Simulation summary

According to DFT (r2SCAN), Hg5Se4Te (R3m) has a volume of 30.8 Å³/atom. According to DFT (PBEsol), Bi2SbS (R-3m) has a volume of 27.6 Å³/atom. According to DFT (r2SCAN), CaScTl6 (P4/mmm) has a volume of 26.5 Å³/atom. According to DFT (r2SCAN), K4Na2SbBi (P-6m2) has a volume of 38.4 Å³/atom. At the DFT (r2SCAN) level, discandium trisulfide (Fddd) shows a volume of 21.4 Å³/atom. At the DFT (r2SCAN) level, Sr3Ca3HfO8 (C2/m) (+2% uniaxial strain along [001]) shows a volume of 16.2 Å³/atom. At the MACE-MPA-0 (machine-learned potential) level, Ta4WMo3 (Fmmm) shows a volume of 16.9 Å³/atom. According to DFT (PBEsol), Au6InO8 (Fm-3m) has a volume of 16.3 Å³/atom. At the rev-vdW-DF2 level, Hf4ZrS9Te (P3m1) (+1% biaxial strain in the (0001) plane) shows a volume of 23.3 Å³/atom. At the r2SCAN+D3(BJ) level, trifluoroarsine (Ama2) shows a volume of 15.8 Å³/atom. According to MACE-MPA-0 (machine-learned potential), LaIrCoSi2 (I-4m2) has a volume of 17.0 Å³/atom. According to DFT (r2SCAN), PbCd3S2Se2 (R3m) has a volume of 29.3 Å³/atom. According to DFT (PBEsol), PbMn2F6 (P-31m) has a volume of 15.3 Å³/atom. According to DFT (r2SCAN), Mg4VO5 (I4/m) (spins parallel) has a volume of 9.5 Å³/atom. At the PET-OMat-S (machine-learned potential) level, Cd4Se2STe (P1) (P1 order with 80% unlike pairs) shows a volume of 30.4 Å³/atom. According to HISS, Y2RePt3Si4 (P-4m2) (+1.5% biaxial strain in the (001) plane) has a volume of 17.1 Å³/atom. At the PET-OMat-S (machine-learned potential) level, PtFe4Ni3 (C2) (+1.5% uniaxial strain along [100]) shows a volume of 12.0 Å³/atom. At the PET-OMAD-S+D3(BJ) (machine-learned potential) level, C24H28N2O4 (C2/c) shows a volume of 8.7 Å³/atom. As measured, it has a volume of 9.47 Å³/atom (173 K, diffraction). According to DFT (LDA), SnMoS4 (P2/m) has a volume of 19.3 Å³/atom. According to DFT (r2SCAN), silver gallium ditelluride (I4/mcm) has a volume of 26.7 Å³/atom. Measurements on AgGaTe2 (I-42d) find a volume of 29.51 Å³/atom (diffraction). At the HISS level, TaRuPt4 (F-43m) shows a volume of 15.9 Å³/atom. According to r2SCANh, Sr3N2 (R-3c) has a volume of 22.5 Å³/atom. At the hybrid DFT (HSE06) level, wakefieldite (yttrium vanadate) (+2% biaxial strain in the (100) plane) shows a volume of 13.6 Å³/atom. Experiment gives unstrained YVO4 (I41/amd) a volume of 13.28 Å³/atom (diffraction). At the PET-OMat-S (machine-learned potential) level, AgPS (Pnma) (at 1.5 GPa) shows a volume of 20.7 Å³/atom. According to DFT (r2SCAN), Cu2ZrSe2Te (Imm2) has a volume of 24.8 Å³/atom. According to DFT (PBEsol), K2ZrTiO6 (Cm) has a volume of 13.2 Å³/atom. At the DFT (r2SCAN) level, Ca2HfS4 (Pbam) shows a volume of 22.6 Å³/atom. According to DFT (PBEsol), Cd2MgS2Se (Imm2) has a volume of 25.1 Å³/atom. According to DFT (PBEsol), CaCu4As2 (R-3m) has a volume of 15.5 Å³/atom. At the DFT (r2SCAN) level, Cs3NaTe4 (Immm) (+0.8% uniaxial strain along [001]) shows a volume of 50.0 Å³/atom. At the WC level, cadmium diarsenide (I4122) (-1% biaxial strain in the (110) plane) shows a volume of 24.6 Å³/atom. According to MACE-MPA-0 (machine-learned potential), Sc6Mn3AlGa2C3 (C2/m) (-2.4% uniaxial strain along [100]) has a volume of 15.2 Å³/atom.